Calculated properties

chromium molybdenum carbide (CrMo₂C₂) [R3̄m, No. 166] by HISS → theoretical band gap 0.00 eV
BiGaO3 [P4mm] by DD-RSH-CAM → theoretical band gap 3.54 eV
ordered InSe₀.₅S₀.₅ [P6̄m2, No. 187] by GW (G₀W₀@PBE) → theoretical band gap 1.21 eV
C₂H₄P₄ [Cc, No. 9] by TPSSh → theoretical band gap 1.85 eV
C₈H₉NSe [P1̄, No. 2], (001) biaxial strain, ε = +1.5% by HSEsol → theoretical band gap 2.82 eV
TaCo intermetallic [Pnma, No. 62] by DFT-PBEsol → theoretical band gap 0.00 eV
WC-type RuB, pressurized to 6 GPa by rSCAN → theoretical band gap 0.00 eV
ScAuAl intermetallic [P6̄2c, No. 190] by hybrid DFT (HSE06) → theoretical band gap 0.00 eV
AlGa₂ intermetallic [I4/mmm, No. 139] by hybrid DFT (HSE06) → theoretical band gap 0.00 eV
BeHg2SSe2 [P3m1] by DFT-PBEsol → theoretical band gap 0.00 eV
lutetium selenide (LuSe₂) [Pmmn, No. 59], uniaxially strained by -1.5% along [100] by BEEF-vdW → theoretical band gap 0.00 eV
zirconium cobalt germanide (Zr₂CoGe) [P2₁/m, No. 11] by vdW-DF3-opt2 → theoretical band gap 0.00 eV
barium magnesium lead silicide (Ba₂Mg₆PbSi₂) [Cm, No. 8] by BLYP → theoretical band gap 0.00 eV
CoPtIr2Si5 [P3m1] by DFT (LDA) → theoretical band gap 0.00 eV
Al3GaO4 [C2], -2% biaxial strain in the (001) plane by hybrid DFT (HSE06) → theoretical band gap 3.14 eV
Pt₂NiRu₃ intermetallic [R3m, No. 160] by DFT (r2SCAN) → theoretical band gap 0.00 eV
Fe₇Ni₃ intermetallic [C2/m, No. 12], uniaxially strained by +2% along [001], zero transverse strain by DFT-PBEsol → theoretical band gap 0.00 eV
MnFe₅Pd₂ intermetallic [I4/mmm, No. 139] by WC → theoretical band gap 0.00 eV
strontium calcium gallium oxide (SrCa₂Ga₄O₉) [R32, No. 155], in the SrCa₂In₄O₉ lattice by GW (G₀W₀@PBE) → theoretical band gap 2.26 eV
ScMo₅ intermetallic [C2/m, No. 12] by HISS → theoretical band gap 0.00 eV
PtC2O4 [P21/c] by hybrid DFT (HSE06) → theoretical band gap 2.88 eV
barium tantalum oxide (Ba₄Ta₂O₉) [P6₃/m, No. 176], uniaxially strained by -1.2% along [11̄00] by hybrid DFT (HSE06) → theoretical band gap 5.57 eV
ordered AgAsSe₀.₅S₀.₅ [Pc, No. 7] by r2SCAN+D3(BJ) → theoretical band gap 0.00 eV
niobium cobalt germanide (NbCo₄Ge₃) [I4/mmm, No. 139] by hybrid DFT (HSE06) (remark: doubtful: it relaxed to a cell whose proportions differ from the given one's by over 8%) → theoretical band gap 0.00 eV
niobium carbide (NbC) [P6̄m2, No. 187] by TPSS → theoretical band gap 0.00 eV [observed: NbC (NaCl type, Fm-3m): band gap = 0 eV (a metal, no gap)]
calcium tin bismuth oxide (CaSnBi₂O₈) [Cmmm, No. 65] by DFT-PBEsol → theoretical band gap 0.00 eV
Cd₂Al₂Se₃Te₂ [P3̄m1, No. 164] by DD-r2SCANH → theoretical band gap 2.03 eV
C₆H₁₂Se₂ [P1̄, No. 2] by DD-RSH-CAM → theoretical band gap 4.40 eV
V2CrRh9 [P4/mmm], on the lattice of V2CrCo9 by hybrid DFT (HSE06) → theoretical band gap 0.00 eV
2H-GaP, under +1.12% shear between [11̄00] and [112̄0] by DD-r2SCANH → theoretical band gap 2.15 eV [observed: GaP (P63mc): band gap = 2.19 eV (nanostructure, film, 10 K, photoluminescence excitation)]
Au6Sn2Bi3Sb [Amm2], -1.6% uniaxial strain along [001] by hybrid DFT (HSE06) → theoretical band gap 0.00 eV
Au5Zn4Ge [P4/mmm], at 8 GPa by HISS → theoretical band gap 0.00 eV